DFT results

| Crystal | Symmetry | Case | Method | Remark | Result | observed |
|---|---|---|---|---|---|---|
| Hf1 O7 Ti1 Y2 | No. 8 | - | HSE06 | - | computed minimum direct energy gap 6.032 eV | - |
| Na2 O1 | No. 224 | in the Ag2O lattice | PBEsol | - | elastic modulus C11 48.92 GPa; elastic modulus C12 70.46 GPa; elastic modulus C44 6.80 GPa | - |
| Ag1 Hg1 In6 | No. 187 | -0.5% isotropic strain within the (0001) plane | PBEsol | - | density of states N(E) averaged over approximately EF ± 0.2 eV 0.400 states/eV per atom; strain energy per atom 0.329 meV/atom; ⟨σ∥⟩ (tension positive) -0.355 GPa | - |
| alpha-LiAlO2 | - | uniaxial strain ε = +1% along [0001] | HSE06@PBE | - | computed electronic band gap 8.28 eV | - |
| C2 Hf1 Si1 | No. 186 | - | PBE | - | me* 0.34 m0 | - |
| S1 Se1 Sn1 | - | two-dimensional crystal | HSE06 | - | computed electronic band gap 1.76 eV | - |
| Mo3 Ni1 | No. 221 | - | EAM (force field) | - | shear modulus (VRH average) 29.96 GPa; Hill-averaged Young's modulus 82.11 GPa; elastic modulus C11 118.6 GPa; elastic modulus C12 99.12 GPa; elastic modulus C44 60.67 GPa; ν_VRH 0.370 | - |
| ordered Si0.5Ge0.5O2 | No. 14 | +1.5% isotropic strain within the (001) plane | r2SCAN | - | me* 0.37 m0 | - |
| Ga1 In2 P3 | No. 119 | under biaxial strain of -3% in the (001) plane, other dimensions fixed | GW (G0W0 from PBE) | - | computed minimum direct energy gap 1.848 eV | - |
| Cd1 Sn1 Te4 Tl2 | No. 121 | uniaxial ε_[110] = +1.5%, ε⊥ = 0 | PBE | doubtful | me* 0.19 m0 | - |
| B3 MgO | - | - | LDA+U | - | computed electronic band gap 3.37 eV | MgO (Fm-3m): band gap 7.8 eV |
| YAH (YAlO3) | - | - | PBEsol | - | static k value 16.0 | YAlO3 (Pnma): static permittivity 16 (298 K) |
| C5 Si1 | No. 156 | - | PBE+D3(BJ) | - | one-third of the trace of the high-frequency dielectric tensor 6.826; n_avg (long-wavelength limit, mean over directions) 2.613; extraordinary minus ordinary refractive index -0.022 | - |
| Al5 B1 P6 | No. 8 | - | PBEsol | - | E_f -0.47 eV atom⁻¹ | - |
| Si4 Ti3 V1 | No. 47 | uniaxial strain ε = -1.2% along [100] | PBEsol | - | distance from Si to its farthest first-shell neighbor 2.852 Å; mean lateral strain ε_lat 0.440 % | - |
| Ni1 Ti1 | No. 51 | at 9 GPa | LDA | - | average volume per atom 12.0 A^3/atom | Ni1 Ti1 (P21/m) at ambient pressure: volume 13.64 Å³/atom (diffraction) |